r2SCAN+SOC run on Ag₂SiSn in #123 finished: volume per atom = 19.1 Å³ per atom
DFT-LDA run on β-PbO in Pbcm finished: volume per atom = 18.2 Å³ per atom [observed: volume = 19.22 Å³/atom (diffraction)]
r2SCAN+D4 run on beta-InSe, -1% uniaxial strain along [11-20] finished: volume per atom = 29.8 Å³ per atom
r2SCAN meta-GGA run on Br₃I₅O₂W₂ in #1 (remark: doubtful: it includes the strain energy of another functional's geometry) finished: E_form = -0.92 eV/atom
optPBE-vdW run on LiZnP in P63mc finished: electron effective mass = 0.14 m0
r2SCAN meta-GGA run on GaGeKS₄ in #82, on the lattice of KGaSnS4 finished: lowest zone-center optical phonon frequency (negative if imaginary) = 74.63 cm-1, mean electronic dielectric constant ε∞ = 4.359, orientationally averaged refractive index in the long-wavelength limit = 2.088, birefringence (ne − no) = -0.032
HSE06 hybrid DFT run on BBr₂KMg₂O₃ in #155 finished: electron effective mass = 0.45 m0
GAM run on stannite-type CdCu₂SnTe₄, +2.25% uniaxial strain along [100] finished: volume per atom = 33.6 Å³ per atom
DFT (PBEsol) run on Al₄As₃GaP₂ in #119, -1.5% uniaxial strain along [110] finished: volume per atom = 21.7 Å³ per atom
r2SCAN+D3(BJ) run on PbZnBr2I2 in C2/m finished: lowest zone-center optical phonon frequency (negative if imaginary) = 40.62 cm-1
HSE06 hybrid DFT run on GaInP₂ in #160 finished: volume per atom = 23.0 Å³ per atom
r2SCAN meta-GGA run on La₃LuO₆ in #156, +2.4% uniaxial strain along [0001] finished: volume per atom = 15.7 Å³ per atom
HSE06 hybrid DFT run on Al₂O₃ in #160 (remark: doubtful: it includes the strain energy of another functional's geometry) finished: E_form = -3.09 eV/atom [observed: Al2O3 (corundum, R-3c): formation enthalpy = -1675.7 kJ/mol (single crystal, 298.15 K, combustion calorimetry)]
BLYP run on AsNaTe₂Zr₂ in #166 finished: DOS near EF (about ±0.2 eV) = 0.335 states/eV per atom
DFT-LDA run on B₂PSb in #160 finished: calculated bandgap energy = 0.38 eV
r2SCAN+D3(BJ) run on GeO₈Zr₃ in #47 finished: E_form = -3.16 eV/atom
r2SCAN meta-GGA run on BiCs₂F₅O in #107 finished: electron effective mass = 1.28 m0
PET-OMat-S (machine-learned potential) run on Al₂As₅Ga₄Sb in #156 finished: Hill shear modulus = 33.57 GPa, Hill Young's modulus EH = 84.11 GPa, elastic stiffness constant C11 = 103.5 GPa, elastic stiffness constant C12 = 37.72 GPa, elastic stiffness constant C13 = 25.94 GPa, elastic stiffness constant C33 = 125.0 GPa
PET-OMat-S (machine-learned potential) run on Cu₂Nb₆NiPt₃ in #12 finished: E_form = -0.32 eV/atom
HSE06 hybrid DFT run on TiRhCuGa in F-43m, -2.4% biaxial strain in the (111) plane finished: calculated bandgap energy = 0.00 eV
DFT (PBEsol) run on Cs₂I₄InK in #10 finished: Debye temperature derived from elastic moduli = 104.8 K
r2SCAN meta-GGA run on BeMgS₆Zn₄ in #156 finished: electron effective mass = 0.23 m0
HSE06 hybrid DFT run on Al₂CuSiSr in #5 finished: DOS near EF (about ±0.4 eV) = 0.192 states/eV per atom
HSE06 hybrid DFT run on AgPdPt₃Sr in #160 finished: calculated bandgap energy = 0.00 eV
BEEF-vdW run on BiO₄Sb in #1 finished: volume per atom = 14.3 Å³ per atom [observed: BiO4Sb (C2/c): volume = 12.86 Å³/atom (293 K, diffraction)]
r2SCAN meta-GGA run on LuSc3N4 in P-6m2 finished: calculated bandgap energy = 0.77 eV
MACE-MPA-0 (machine-learned potential) run on Al₆O₁₂Sr₄Te sodalite finished: lowest zone-center optical phonon frequency (negative if imaginary) = 53.74 cm-1
mTASK run on AgCaSbSr in #216 (remark: doubtful) finished: electron effective mass = 0.18 m0
r2SCAN+SOC run on Al₄SSe₃Te₂ in #5 finished: volume per atom = 26.0 Å³ per atom
HSE06 hybrid DFT run on Ba₃LaO₄ in #12 finished: Debye temperature derived from elastic moduli = 317.6 K
HSE06 hybrid DFT run on fcc Au, +3% biaxial strain in the (111) plane finished: volume per atom = 17.9 Å³ per atom [observed: unstrained Au (Fm-3m): volume = 16.96 Å³/atom (diffraction)]
r2SCAN meta-GGA run on cubic BaZrO3 in Pm-3m finished: calculated bandgap energy = 3.73 eV [observed: band gap = 5.3 eV (cubic perovskite)]